Simulation summary

Formula	Space group	System	Functional	Result	measured
MgGeP2	Fdd2	-	r2SCAN0	theoretical E_g 2.92 eV	MgGeP2 (sphalerite, F-43m): band gap = 2.0 eV
Te	P3₁21	under uniaxial strain of +1.2% in the [0001] direction	r2SCAN-L	energy difference ΔE with respect to the unstrained lattice 0.619 meV atom⁻¹; tension-positive uniaxial stress 0.421 GPa	-
zavaritskite (BiOF)	P4/nmm	-	PET-OMat-S (machine-learned potential)	softest optical mode frequency at q = 0 (negative if unstable) 67.32 cm⁻¹	-
L10 FePt	P4/mmm	-	DFT (LDA)	total magnetic moment per atom 1.51 μB per atom	net moment = 1.7 μB/atom